WMo₃S₆Se₂ (P-6m2, no. 187) | GFN1-xTB (tight binding) (remark: doubtful: it relaxed to a cell whose proportions differ from the given one's by over 8%) | calculated energy gap: 0.49 eV
ZB GaAs | PBE+D3(BJ) | calculated energy gap: 0.32 eV [experiment: band gap 1.42 eV (zincblende, 300 K, spectroscopic ellipsometry)]
beryllium oxide BeO (F-43m, no. 216), ε_biax = +1.6% in the (111) plane | PBE0@PBE | calculated energy gap: 9.23 eV [experiment: unstrained BeO (P63mc): band gap 10.6 eV]
cubic BaZrO₃, ε_biax = +0.75% in the (001) plane | GW (G₀W₀@PBEsol) | calculated energy gap: 4.75 eV [experiment: unstrained BaZrO3 (cubic perovskite, Pm-3m): band gap 5.3 eV]
Ge3Si (R-3m) | GFN1-xTB (tight binding) | calculated energy gap: 0.00 eV
KNb₄O₅F (P4/mmm, no. 123), +1.8% [100]/[001] shear strain | LDA | calculated energy gap: 0.00 eV
Co3GaN (Pm-3m) | RPBE | calculated energy gap: 0.00 eV
KZnInH6 (P-6m2) | PBEsol | calculated energy gap: 1.16 eV
CdSnPbBr6 (P312), at 8 GPa | r2SCAN | calculated energy gap: 1.37 eV
lead tin selenide Pb₂SnSe₃ (P-3m1, no. 164) | r2SCAN | calculated energy gap: 0.28 eV [experiment: Pb2SnSe3 (alloy, Fm-3m): band gap 0.1 eV (film, doped, 2 K, infrared Landau-level magneto-spectroscopy)]
Sr3TiO5 (I4/mcm) | PBEsol | calculated energy gap: 3.01 eV
Cs₂CdSeSO₆ (R-3m, no. 166), R-3m site ordering, fraction of unlike pairs = 0% | LDA | calculated energy gap: 2.65 eV